According to DD-r²SCANH, BiAt3 (space group R-3) has a calculated smallest direct gap of 2.585 eV.
At the PBEsol0 level, Sn3ZrSe8 (space group P-3m1) shows a calculated smallest direct gap of 1.613 eV.
When unstrained TaBiO4 (P-1) is measured, the band gap is 2.77 eV (powder, UV-visible diffuse reflectance). According to LDA, TaBiO4 (space group P2/c) (at the lattice parameters of InTaO4) has a calculated smallest direct gap of 2.379 eV.
According to HSE06, Ga3Al3Sb4As2 (space group P3m1) has a calculated smallest direct gap of 0.429 eV.
In the lab, unstrained SnS (Pnma) shows a smallest direct gap of 1.23 eV (20 K, photoreflectance). According to rev-vdW-DF2, TlI-type SnS ([010] axis strained uniaxially by +0.8%) has a calculated smallest direct gap of 0.648 eV.
At the HSE06+D3(BJ) level, Bi4Se3Te3 (space group R-3m) shows a calculated smallest direct gap of 0.747 eV.
According to WC, SiC2N4 (space group Pn-3m) (+1% biaxial strain in the (001) plane) has a calculated smallest direct gap of 4.034 eV.
According to PBEsol+SOC, SbOCl (space group P4/nmm) (at the lattice parameters of GdOCl) has a calculated smallest direct gap of 1.581 eV.
According to HSE06, Pb4SrTe2Se3 (space group Cm) has a calculated smallest direct gap of 1.593 eV.
In the lab, Sb2S3 (Pnma) at ambient pressure shows a smallest direct gap of 1.72 eV (single crystal, direct, optical absorption). At the HSE06 level, Sb2S3 (space group R-3c) (at 1.5 GPa) shows a calculated smallest direct gap of 1.619 eV and a median optical transition energy E_med of 4.525 eV.
According to r²SCAN0, CaAgAs (space group P63mc) has a calculated smallest direct gap of 1.584 eV.
At the mBJ level, stannite-type CdCu2GeTe4 shows a calculated smallest direct gap of 0.405 eV.
Experimentally, BaLi2SiSe4 (I-42m) has a band gap of 2.47 eV (tetragonal). According to HSE06, BaLi2SiSe4 (space group I-42m) has a calculated smallest direct gap of 2.876 eV.
At the HSE06 level, Ag2PbGeO4 (space group I222) (at 16 GPa) (remark: doubtful) shows a calculated smallest direct gap of 2.681 eV and a m_h* (harmonic average over directions) of 0.782 m_e.
According to DD-r²SCANH, BiTiSrNaO6 (space group F-43m) has a calculated smallest direct gap of 3.059 eV.
According to HSE06+D3(BJ), C3H7NO2Se (space group P212121) has a calculated smallest direct gap of 5.609 eV.